[r2SCAN] tetragonal IrPdAl2 in P4/mmm, #123: volume = 13.8 Å³/atom
[r2SCAN+U] tetragonal Rb4PuO5 in I4/m, #87: volume = 23.4 Å³/atom
[r2SCAN+U] orthorhombic ZnCrRhO4 in Imma, #74: volume = 10.7 Å³/atom
[r2SCAN] beta-zinc phosphate: volume = 11.7 Å³/atom; vs measured: Zn3(PO4)2 (C2/c): volume = 12.80 Å³/atom (diffraction)
[r2SCAN] rhombohedral BaV6Se8 in R-3, #148: volume = 22.0 Å³/atom
[r2SCAN] tetragonal SrGa2Al2 in I4/mmm, #139: volume = 21.7 Å³/atom
[r2SCAN] orthorhombic Sc3Fe2RhGe3 in Amm2, #38: volume = 16.2 Å³/atom
[r2SCAN+rVV10] orthorhombic BaSrCdAs2 in Cmc2_1, #36: volume = 30.1 Å³/atom
[r2SCAN] tetragonal Ba3Cu2O4F2 in I4/mmm, #139: volume = 15.6 Å³/atom
[r2SCAN+rVV10] triclinic TlCeSiS4 in P-1, #2: volume = 25.0 Å³/atom
[r2SCAN+rVV10] C14H12FeN2O6 in C2/c: volume = 9.4 Å³/atom
[r2SCAN+rVV10] orthorhombic Fr2CuTaS4 in Fddd, #70: volume = 31.0 Å³/atom
[r2SCAN+rVV10] KNa2DyCl6 in R3: volume = 27.3 Å³/atom
[r2SCAN] Ti3CuN in Cmcm: volume = 13.0 Å³/atom
[r2SCAN] tetragonal Ti2Mn2RhIrGa2 in P-4m2, #115: volume = 14.4 Å³/atom
[r2SCAN] orthorhombic Y2Ge in Cmcm, #63: volume = 26.6 Å³/atom
[r2SCAN] monoclinic KRa2ReO6 in P2_1/c, #14: volume = 16.8 Å³/atom
[r2SCAN+rVV10] trigonal KTlNpCl6 in P-31c, #163: volume = 33.3 Å³/atom
[r2SCAN+U] triclinic Na2CoSi4O10 in P-1, #2: volume = 12.8 Å³/atom
[r2SCAN+rVV10] tetragonal Ba4PdP2 in I-42d, #122: volume = 32.7 Å³/atom
[r2SCAN+U] cubic AcCrO3 in Pm-3m, #221: volume = 12.2 Å³/atom
[r2SCAN+rVV10] monoclinic Rb2SiTe3 in C2/m, #12: volume = 40.2 Å³/atom
[r2SCAN] monoclinic Y6PtP2Se3 in C2/m, #12: volume = 23.8 Å³/atom
[r2SCAN] LaNi2Zn2 in I4/mmm: volume = 16.9 Å³/atom
[r2SCAN] monoclinic CaAu3InAl in C2/c, #15: volume = 21.7 Å³/atom
[r2SCAN] monoclinic La8Ir2Pt3 in C2/m, #12: volume = 32.7 Å³/atom
[r2SCAN] monoclinic Cr5Te4Se4 in C2/m, #12: volume = 22.9 Å³/atom
[r2SCAN+U] monoclinic K2TlUBr6 in C2/m, #12: volume = 40.2 Å³/atom
[r2SCAN] orthorhombic MnFe4Si3 in Amm2, #38: volume = 11.6 Å³/atom
[r2SCAN] tetragonal Y2Sc2Ge2N in I4/mmm, #139: volume = 20.0 Å³/atom
[r2SCAN] tetragonal Sc2TiZn3 in P4/mmm, #123: volume = 17.4 Å³/atom
[r2SCAN+rVV10] Na7In3Se8 in P-1: volume = 25.8 Å³/atom; vs measured: volume = 26.41 Å³/atom (diffraction)